Simulation summary

Ga2AlNP2 (I-4m2) | MS-PBEl (remark: doubtful: the cell isn't fully relaxed) | enthalpy of formation -0.31 eV atom⁻¹
BAl2P2As (I-4m2) | RPA@r²SCAN | enthalpy of formation -0.39 eV atom⁻¹
rhombohedral perovskite lanthanum cobalt oxide | r²SCAN+rVV10 | enthalpy of formation -2.63 eV atom⁻¹ [experimental value: formation enthalpy = -1232 kJ/mol (powder, 298.15 K, acid solution calorimetry)]
Pb5S2Se2Te (R3m) | PET-OMat-S (machine-learned potential) | enthalpy of formation -0.52 eV atom⁻¹